r2SCAN+D3(BJ) run on Zr2TiS4Se2 [Cm], sheet, 1 layer (remark: doubtful) finished: hole mass (harmonic mean over directions) = 0.212 m_e
PBEsol+D3(BJ) run on orthorhombic Rb2SSe2 [#36] (remark: doubtful: it includes the strain energy of another functional's geometry) finished: energy of formation = -0.82 eV/atom
DFT-r2SCAN run on rhombohedral ZnIrSr2 [#160] finished: volume = 32.6 Å³/atom
HSEsol run on tetragonal Zn4MoTi5 [#123] finished: density of states within about 0.4 eV of the Fermi level = 0.548 states/eV per atom
DFT-r2SCAN run on triclinic Bi2MnTe4 [#2] (remark: not the ground state) finished: largest spin moment on one atom = 4.553 μB; vs measured: Bi2MnTe4 (R-3m): ordered moment = 4.04 μB (for Mn, 10 K, neutron powder diffraction)
WC run on tetragonal IrCrHf2 [#123] finished: density of states within about 0.4 eV of the Fermi level = 0.793 states/eV per atom, spin polarisation near the Fermi level = -38.35 %, largest spin moment on one atom = 1.135 μB
DFT-r2SCAN run on rhombohedral AlPt6Ba2P [#166], (11-20)-oriented surface, film thickness 9.8 Å finished: mean distance to the nearest neighbour = 2.562 Å, distance between the film's outermost nuclei = 8.990 Å, shortest distance between two atoms = 2.329 Å
r2SCAN+SOC run on W5Mo3 [R32], (10-10) surface, 6.1 Å film (remark: doubtful: it includes the strain energy of another functional's geometry) finished: surface energy = 3.59 J/m2
DFT-r2SCAN run on Pd7Ge [Fm-3m], Sn substituting for Ge, 1 in 4 finished: density of states within about 0.4 eV of the Fermi level = 1.089 states/eV per atom
r2SCAN+rVV10 run on monoclinic Ni7PdGe4 [#6], copper incorporated on the nickel sublattice (site 2 of 7), sublattice concentration 1/14 finished: substitution energy = 0.58 eV
mTASK run on triclinic Au8Ca3Si3 [#2] finished: density of states within about 0.4 eV of the Fermi level = 0.309 states/eV per atom
PET-OMat-S (machine-learned potential) run on triclinic Sn6Te3SeS4 [#1] finished: energy of formation = -0.32 eV/atom